Simulation summary

[r²SCAN+rVV10] Rb6HgS4 (space group P6_3mc), N at the S position (8-fold site), 1 in 16: net spin moment of the cell = 1 μB, largest spin moment on one atom = 0.809 μB
[hybrid DFT (HSE06)] Mg2Cd2S3Te (space group P3m1), (11-20) slab, 8.4 Å film: mean distance to the nearest neighbour = 2.476 Å, distance between the film's outermost nuclei = 7.653 Å, shortest distance between two atoms = 2.350 Å
[r²SCAN+rVV10] NiGa5 (space group I4/mcm), Mn at the Ni position, 1 in 4 (remark: doubtful): substitution energy = 1.15 eV
[hybrid DFT (HSE06)] RhNi3 (space group Pmmn), (100) surface, 8.2 Å film: computed band gap = 0.00 eV
[PET-OMAD-S (machine-learned potential)] Ir3RhAl4 (space group I4/mmm), (100) surface, 4.2 Å film: surface energy = 2.19 J/m²
[DFT-PBEsol] Zn4SSe2Te (space group R3m): hole mass (harmonic mean over directions) = 0.227 m_e, shear modulus (Hill average) = 28.27 GPa, Young's modulus (Hill average) = 73.71 GPa, elastic constant C11 = 106.5 GPa, elastic constant C12 = 42.50 GPa
[rMS-RPBEl] FeNiSe4 (space group C2/m), 2D sheet, 2 layers: work function = 5.07 eV
[r²SCAN+rVV10] Co3Pd (space group I4/mmm): net moment = 1.53 μB per atom
[DFT (LDA)] LaCu2P2 (space group I4/mmm), (101) slab, 11.0 Å film: density of states within about 0.2 eV of the Fermi level = 0.355 states/eV per atom
[DFT (LDA)] AuI (space group C2/m), 2D sheet, 2 layers (remark: doubtful): mean electron mass = 1.50 electron masses
[MACE-MPA-0 (machine-learned potential)] Ga2Al4N5As (space group Cm), C at the N position (site 2 of 5), 1 in 10: substitution energy = 2.72 eV
[WC] 3C-GaP, Bi at the P position, 1 in 16 (remark: doubtful: it includes the strain energy of another functional's geometry): substitution energy = 1.46 eV
[DFT (LDA)] CaLa2Te3 (space group P-3m1) (remark: doubtful: it includes the strain energy of another functional's geometry): energy of formation = -1.64 eV per atom
[r²SCAN+SOC] BaBi5 (space group Immm), (100) surface, 7.6 Å film (remark: doubtful: it includes the strain energy of another functional's geometry): surface energy = 0.33 J/m²
[DFT-PBEsol] Y2Sn3Si (space group C222_1): energy of formation = -0.42 eV per atom
[r²SCAN+D3(BJ)+SOC] NaSnBr3, S at the Br position (next to 3 Na and 3 Sn) in a sheet, 1 in 12: computed widest gap near the Fermi level = 2.009 eV, computed gap between filled and empty levels = 0.000 eV
[DFT-PBEsol] SrFe2P2 (space group I4/mmm), (101) slab, 10.7 Å film: work function = 4.48 eV
[r²SCAN+rVV10] β-BiFeO3 (space group Pnma), (100) slab, 8.3 Å film (remark: not the ground state): ionization potential = 5.33 eV
[SCAN+rVV10] NaLiRa2Ag2As4 (space group C222): density of states within about 0.4 eV of the Fermi level = 0.178 states/eV per atom
[GAM] Zn2Lu2AlGaSe2Te6 (space group P1): energy of formation = -0.43 eV per atom
[DFT-PBEsol] Hg3ZnS4 (space group Cm), (010) slab, 4.0 Å film: electron affinity = 4.18 eV
[hybrid DFT (HSE06)] BaCrO4 (space group I4_1/amd): volume = 17.7 Å³ per atom [experiment: BaCrO4 (Pnma): volume 15.38 Å³/atom (diffraction)]
[hybrid DFT (HSE06)] BaCoO3 (space group R-3m): largest spin moment on one atom = 1.509 μB [experiment: BaCoO3 (hexagonal, chains of face-sharing CoO6 octahedra, P63/mmc): ordered moment 0.53 μB (for Co, neutron powder diffraction)]
[mBEEF] In3Ga2N5 (space group I-4m2), Al substituting for Ga, 1 in 10 (remark: doubtful: it includes the strain energy of another functional's geometry): substitution energy = -1.93 eV
[DFT (LDA)] MnNiSn (space group F-43m) (remark: doubtful: it includes the strain energy of another functional's geometry): energy of formation = 0.05 eV per atom
[r²SCAN+rVV10] HgCoC4N4Se4 (space group P1), S substituting for N, 1 in 8: net spin moment of the cell = 5 μB, largest spin moment on one atom = 2.476 μB
[HSE06+D3] NaH3O2 (space group Pbca), 2D sheet, 1 layer: computed band gap = 5.82 eV
[hybrid DFT (HSE06)] Mg2YCu2Ge2 (space group R-3m), (11-20) slab, 8.4 Å film: computed band gap = 0.00 eV
[r²SCAN+SOC] W4Rh5Zn (space group P4/mmm), (101) slab, 10.9 Å film (remark: doubtful: it includes the strain energy of another functional's geometry): surface energy = 3.01 J/m²
[DFT (r2SCAN)] HgZn7S8 (space group P3m1), neutral Zn vacancy (site 2 of 7), 48-atom cell, from the pure elements: defect formation energy = 4.20 eV
[DFT (r2SCAN)] AgSbSe (space group Pnma): volume = 29.5 Å³ per atom
[DFT-PBEsol] YRh2As2 (space group P4/nmm), (100) slab, 8.3 Å film: work function = 4.19 eV